First-principles data

Q: What does rev-vdW-DF2 give for CO2 (Pa-3)?
A: The Poisson's ratio (Voigt–Reuss–Hill average) is 0.294.
Experiment gives it a Poisson's ratio of 0.26 (80 K).

Q: What does r²SCAN give for RhFeNb6 (Pm-3, no. 200)?
A: The Poisson's ratio (Voigt–Reuss–Hill average) is 0.319, the polycrystalline longitudinal sound velocity is 6.045 km s⁻¹, the polycrystalline transverse sound velocity is 3.117 km s⁻¹ and the θ_D from elastic constants is 407.5 K.